First-principles data

According to DFT (r2SCAN), Bi2InMgMn4Pd8 [No. 12] has a heat of formation of -0.4 eV/atom.
At the DFT (r2SCAN) level, Al5CoNiRu3 [No. 99] (pressure: 8 GPa) shows a ΔV/V of -3.581 %.
According to SevenNet-0 (machine-learned potential), PrRbTe2 [No. 166] has a bulk modulus of 21 GPa.
According to PBEsol+D3, ilmenite-type calcium metastannate ((0001)-plane biaxial strain: -4.5%) has a computed min. direct gap of 3.823 eV.
At the rVV10 level, C4H5BrN2O [No. 2] (pressure: 2 GPa) (remark: without LO-TO splitting) shows a highest-frequency Γ mode without LO–TO splitting of 3498 1/cm.
At the DFT (LDA) level, RuI3 [P63/mcm] (+4.5% shear strain between [0001] and [1-100]) shows a density of electronic states g(E) within roughly 0.2 eV on either side of the Fermi level of 0.958 states/eV per atom, a strain energy of 1.229 meV/atom and a tangential stress of 0.336 GPa.
Measurements on Nb3Al (Pm-3n) find a density of 7.2 g/cm³. At the DFT (r2SCAN) level, Nb3Al (triniobium aluminide) [No. 123] shows a theoretical density of 7.284 g/cm³, a mean nearest-neighbor separation of 2.833 Å, an a of 3.395 Å, a c-axis length of 6.046 Å and a mean radius of the first coordination shell around the niobium site of 2.851 Å.
At the PET-OMat-S (machine-learned potential) level, FeNi4PdPt2 [No. 115] shows a c44 of 99.86 GPa, a Poisson's ratio (Voigt–Reuss–Hill average) of 0.305, a polycrystalline longitudinal sound velocity of 4.685 km/s, a transverse elastic wave velocity in the polycrystal of 2.481 km/s and a Debye temperature ΘD from the average sound velocity of 352.9 K.
According to PET-MAD-S 1.6+D3(BJ) (machine-learned potential), C6H11NO2 [No. 2] (uniaxial [010] strain of +0.5%) has a strain energy of -0.218 meV/atom.
At the MACE-MPA-0 (machine-learned potential) level, Rb3CrH6 [Fm-3m] shows a heat of formation of -0.2 eV/atom.
At the DFT (LDA) level, HfMn2Zn3 [P4/mmm] (on the lattice of HfTi2Zn3) shows a net spin moment of 1.0 Bohr magnetons per atom.
According to hybrid DFT (HSE06), Cs2HgTe2 [C2/m] has a computed Eg of 2.3 eV.
At the DFT (PBEsol) level, MnSb4Se8 [No. 166] ((0001)-plane biaxial strain: +0.8%) shows an ε⊥ (normal to the (0001) plane) of -0.690 %.
Measurements on C12H6Se6 (C2/c) find a = 24.64, b = 11.077, c = 5.64 Å (single crystal, 295.02 K, single-crystal X-ray diffraction, on the paper's own axes). According to r2SCAN+D3(BJ), C12H6Se6 [No. 15] (pressure: 4 GPa) has an a of 21.99 Å, a theoretical density of 3.477 g/cm³, a mean nearest-neighbor separation of 1.355 Å, a minimum distance from Se to its nearest neighbors of 1.844 Å and a longest Se bond length in the first coordination shell of 1.912 Å.
At the r2SCAN+D3(BJ) level, NbPtS2Se2 [No. 8] shows a density of electronic states g(E) within roughly 0.2 eV on either side of the Fermi level of 0.553 states/eV per atom.
According to DFT (r2SCAN), ordered Hf0.2Ti0.8W [No. 123] has a bulk modulus of 192 GPa.
At the PBEsol+DMFT level, OV2 [No. 164] (at the lattice parameters of Ti2O) shows a maximum long-time d-shell magnetic moment in the paramagnetic phase of 1.093 Bohr magnetons, a largest instantaneous d-shell magnetic moment of 2.181 Bohr magnetons and a mass enhancement factor of 2.438.
At the DFT (PBEsol) level, Fe4IrTi [No. 216] (uniaxial [001] strain of +1.2%) shows a density of electronic states g(E) within roughly 0.2 eV on either side of the Fermi level of 1.210 states/eV per atom, a degree of spin polarisation around EF of -14.28 %, a largest atomic spin magnetic moment of 1.706 Bohr magnetons, a MCA energy (positive for easy-axis anisotropy) of -0.027 meV/atom, a K_MCA (> 0 for an easy axis) of -0.369 MJ/m³ and an orbital moment of the most magnetic element of 0.084 Bohr magnetons.
According to rVV10, C10O10Tc2 [No. 15] (remark: doubtful) has an electron band mass of 2.59 m0.
At the DFT (LDA) level, F2O6P2Zr [No. 164] shows a computed Eg of 4.3 eV.
According to MGGAC, Hg5MgSe6 [No. 155] has a hole effective mass mh* harmonically averaged over directions of 0.707 m0 and a median optical transition energy of 4.222 eV.
At the MACE-MPA-0 (machine-learned potential) level, ordered MgS0.5Se0.25Te0.25 [No. 156] ((0001)-plane biaxial strain: +1%) shows a strain energy of 1.195 meV/atom and an avg. in-plane stress (+ = tension) of 0.706 GPa.
At the MACE-MPA-0 (machine-learned potential) level, CdSe3Zn2 [No. 156] shows a Hill-averaged shear modulus GH of 19.16 GPa, an aggregate Young's modulus Y (VRH) of 50.93 GPa, a c11 of 79.95 GPa, a c12 of 35.08 GPa, a c13 of 30.41 GPa and a c33 of 94.66 GPa.
According to DFT (PBEsol), AlMnPd6 [P4/mmm] has a heat of formation of -0.4 eV/atom.
At the SCAN0 level, ordered MgGeP1.5As0.5 [No. 5] shows a computed Eg of 2.8 eV.
According to mTASK, Mg2GeO4 [C2/m] (remark: doubtful) has a hole effective mass mh* harmonically averaged over directions of 4.104 m0.
At the AM05 level, CoNi2Sb8 [No. 2] shows a density of electronic states g(E) within roughly 0.4 eV on either side of the Fermi level of 0.494 states/eV per atom.
According to PET-OMat-S (machine-learned potential), Al3CoCu2LiScTa [No. 6] has a heat of formation of -0.3 eV/atom.
At the hybrid DFT (HSE06) level, AsScTi2 [No. 63] (at the lattice parameters of ScZr2As) shows a computed Eg of 0.0 eV.
At the HSEsol level, VMoPd8 [P4/m] shows a mean atomic volume of 14 Å³/atom.
According to SOGGA, AlAs6BiIn6 [No. 160] has a heat of formation of -0.1 eV/atom.
Measurements on As2Se3 (amorphous) find a bulk modulus of 14 GPa. According to MACE-MPA-0+D3(BJ) (machine-learned potential), As2Se3 (diarsenic triselenide) [No. 164] has a bulk modulus of 50 GPa.